First-principles data

(101̄1) C surface (R3̄, No. 148), H-capped slab of thickness 4.0 Å | HSE06@PBE | calculated bandgap energy 4.49 eV; vs expt.: bulk C (phase not stated): band gap 5.47 eV (300 K)
(001) monoclinic ZrO₂ surface (P2₁/c, No. 14), 10.4 Å thin film | RPBE | calculated bandgap energy 3.60 eV; vs expt.: bulk ZrO2 (P21/c): band gap 5.5 eV